DFT results

* RuSiZr (P2₁/m, #11): HSE06 volume 16 Å³ per atom [expt.: RuSiZr (P-62m): volume = 15.78 Å³/atom (diffraction)]
* O₈Sr₂W₃ (C2/m, #12), -3.6% biaxial strain in the (010) plane, other dimensions held: r2SCAN density of states within about 0.4 eV of the Fermi level 0.109 states/eV per atom, mean in-plane stress, positive in tension -15.84 GPa
* 1T-SiTe₂, +2.4% uniaxial strain along [1-100]: HISS calculated band gap 0.0 eV
* MgZn7S7Se (P3m1): HSE06 onset of strong absorption (10 per μm) 4.506 eV, reflectance at 589 nm 16.23 %, refractive index at 589 nm 2.350, extinction coefficient at 589 nm 0.000, refractive index at 193 nm 3.162, extinction coefficient at 193 nm 1.074
* ClLaNb₂NiO₇ (P4/mmm, #123): r2SCAN volume 15 Å³ per atom
* SrMnHgGa2 (P4/mmm): PBEsol+SOC density of states within about 0.2 eV of the Fermi level 0.386 states/eV per atom, largest spin moment on one atom 1.375 μB, largest orbital moment on one atom, in size 0.010 μB
* SSb₄Sc₅ (Immm, #71): r2SCAN volume 24 Å³ per atom
* Co₂Ni₃Pd₂ (R3m, #160): PBEsol net moment 0.8 μB per atom